Computed values

Task: estimate the AM05 result for WMo2 (space group I4/mmm).
Answer: DOS within ~0.2 eV of EF 0.572 states/eV per atom

Task: estimate the DFT-r2SCAN result for a 2D sheet of Re₃S₄Se₂.
Answer: work function 4.32 eV

Task: estimate the DFT-PBE result for rutile WO₂.
Answer: DOS within ~0.2 eV of EF 0.310 states/eV per atom

Q: What does DFT-PBE give for ZrTiS4 (space group P-4m2) (remark: doubtful: the gap is so narrow that the bands may be inverted)?
A: The hole conductivity effective mass (directional harmonic mean) is 0.281 m_e.

Q: What does DFT-PBEsol give for CuPt-type In₀.₅Ga₀.₅As (-0.5% biaxial strain in the (0001) plane)?
A: The E_strain is 0.650 meV/atom and the average in-plane stress (tensile positive) is -0.683 GPa.

Task: estimate the DFT-PBE result for HfGe (space group Cmcm).
Answer: V/N 21.0 Å³ per atom

Task: estimate the DFT-PBE result for Au₅Sn (space group R32) (remark: doubtful: it includes the strain energy of another functional's geometry).
Answer: formation energy from the elements -0.02 eV atom⁻¹
In experiments on Au5Sn (R32), the formation enthalpy is -34.8 kJ/mol (ζ′, hcp).

Task: estimate the GFN1-xTB (tight binding) result for wurtzite GaN (at 1.5 GPa).
Answer: V/N 12.8 Å³ per atom
Experimentally, GaN (P63mc) at ambient pressure has a volume of 11.52 Å³/atom (diffraction).

Task: estimate the DFT (LDA) result for half-Heusler ScAuSn (-1.5% uniaxial strain along [001]) (remark: doubtful: the gap is so narrow that the bands may be crossed or inverted).
Answer: calculated VBM–CBM gap 0.08 eV

Task: estimate the DFT-PBEsol result for In₂Ga₂P₃As (space group R3m) (+1.5% biaxial strain in the (0001) plane).
Answer: length of lattice vector a 4.092 Å, cell length c 39.49 Å, ρ 4.670 g/cm^3, mean distance to the closest neighbouring atom 2.447 Å, shortest center-to-vertex distance in the As coordination polyhedron 2.440 Å and longest As bond length in the first coordination shell 2.569 Å

Q: What does DFT (LDA) give for Sn₂Cd₂SeTe₃ (space group Pm) (on the lattice of Sn2Ge2SeTe3)?
A: The DOS within ~0.2 eV of EF is 0.231 states/eV per atom.

Q: What does DFT-r2SCAN give for ZrMoCSi (space group R3m)?
A: The V/N is 14.5 Å³ per atom.